First-principles data

| Crystal | Symmetry | System | Method | Result | lab value |
|---|---|---|---|---|---|
| orthorhombic FeTiO3Br | #25 | - | r2SCAN+U+rVV10 | mean atomic volume 14.6 Å³ per atom | - |
| olivine-type Mg2SiS4 | #62 | - | r2SCANh | total magnetic moment per atom 0.00 Bohr magnetons per atom | - |
| monoclinic rhenium dinitride | #14 | - | DFT-HSE06 | calculated energy gap 0.00 eV | - |
| orthorhombic silver ruthenium osmium oxide Ag2RuOsO6 | #74 | - | DFT-r2SCAN | calculated energy gap 0.00 eV | - |
| orthorhombic sodium aluminum sulfide NaAlS2 | #33 | wavelength: 2090 | crystal optics for second-harmonic generation (r2SCAN's bands, shifted to HSE06's gap) | refractive-index anisotropy at 2090 nm 0.008 | - |
| Re2C | P63/mmc | - | DFT-r2SCAN | mean atomic volume 11.5 Å³ per atom | - |
| orthorhombic intermetallic Zr4Al2Pb | #65 | - | DFT-r2SCAN | calculated energy gap 0.00 eV | - |
| tetragonal RbAg2SbTe4 | #121 | - | r2SCAN+rVV10 | density 5.54 g/cm^3; E_compound − E_competing phases 113 meV per atom; cohesive energy E_c 2.74 eV/atom | - |
| tetragonal UIrPtAlSi | #129 | - | DFT-r2SCAN | mean atomic volume 17.6 Å³ per atom | - |
| Th2ZrPt3Sn3 | P3m1 | - | DFT-r2SCAN | formation enthalpy -1.14 eV/atom | - |
| rhombohedral rubidium cobalt manganese oxide RbCoMn3O8 | #160 | - | r2SCAN+rVV10 | formation enthalpy -1.97 eV/atom | - |
| Ti3Co5B2 | P4/mbm | - | DFT-r2SCAN | mean atomic volume 10.8 Å³ per atom | volume 10.95 Å³/atom (diffraction) |
| orthorhombic sodium praseodymium chromium oxide NaPrCr2O6 | #65 | - | DFT-r2SCAN | density 5.64 g/cm^3; E_compound − E_competing phases 98 meV per atom; total DOS at the Fermi energy 0.29 per eV per atom | - |
| cotunnite-type SrH2 | Pnma | - | DFT-HSE06 | calculated energy gap 4.16 eV | - |
| tetragonal TlHg2AsBr2 | #122 | - | DFT-HSE06 | calculated energy gap 1.71 eV | - |
| orthorhombic caesium zirconate | #63 | - | r2SCAN+rVV10 | bulk modulus B_0 51 GPa | - |
| CdCl2-type cobalt dichloride | #166 | - | r2SCAN+rVV10 | formation enthalpy -1.06 eV/atom | formation enthalpy -313 kJ/mol (298 K, assessed thermochemical data) |
| Cs2KCuF6 double perovskite | - | - | r2SCAN+rVV10 | formation enthalpy -2.65 eV/atom | - |
| ScBe2 | P63/mmc | - | rev-vdW-DF2 | formation enthalpy -0.09 eV/atom | - |
| cubic rubidium nickel iron fluoride RbNiFeF6 | #216 | - | DFT-r2SCAN | largest atomic magnetic moment 3.99 μ_B; μ_0M_s 0.28 T | - |
| monoclinic cesium silver bismuth oxide CsAgBi2O4 | #12 | - | DFT-HSE06 | calculated energy gap 3.01 eV | - |
| LuB3O6 | Ibam | - | G₀W₀@r2SCAN | min. E_g^dir (G0W0, r2SCAN start) 8.49 eV; r2SCAN-based G0W0 direct–fundamental gap difference 0.48 eV | - |
| rhombohedral lithium manganese vanadium oxide LiMn2VO6 | #146 | transition: Curie | r2SCAN+rVV10 fit to orders, Monte Carlo | T_C from J_ij fitted to energies of spin configurations 235 K | - |
| trigonal Bi2Sn5Te4Se4 | #164 | - | r2SCAN+rVV10 | total magnetic moment per atom 0.00 Bohr magnetons per atom | - |
| orthorhombic bismuth trioxide | #60 | - | DFT-PBEsol | formation enthalpy -1.23 eV/atom | Bi2O3 (monoclinic, P21/c): formation enthalpy -574 kJ/mol (298 K) |
| orthorhombic sodium manganese dioxide | #59 | - | r2SCAN+U | mean atomic volume 10.8 Å³ per atom | volume 10.84 Å³/atom (diffraction) |
| orthorhombic potassium arsenite | #72 | - | DFT-r2SCAN | total magnetic moment per atom 0.00 Bohr magnetons per atom | - |
| monoclinic rhenium tetrafluoride | #13 | - | DFT-r2SCAN | density 5.91 g/cm^3; E_compound − E_competing phases 81 meV per atom; cohesive energy E_c 4.34 eV/atom | ReF4 (phase not stated): density 7.49 g/cm³ |
| monoclinic lithium strontium arsenide Li2SrAs2 | #11 | - | r2SCAN+rVV10 | density 4.08 g/cm^3; E_compound − E_competing phases 50 meV per atom; cohesive energy E_c 3.21 eV/atom; total DOS at the Fermi energy 0.23 per eV per atom | - |
| rhombohedral cesium cobalt oxide Cs2Co2O5 | #155 | - | r2SCAN+U | min(E_non-FM) − E_FM -447 meV per magnetic atom | - |
| tetragonal InGaSiS4 | #82 | - | DFT-r2SCAN | calculated energy gap 2.23 eV | - |
| TaGeB | Cmcm | - | DFT-PBE | total magnetic moment per atom 0.00 Bohr magnetons per atom | - |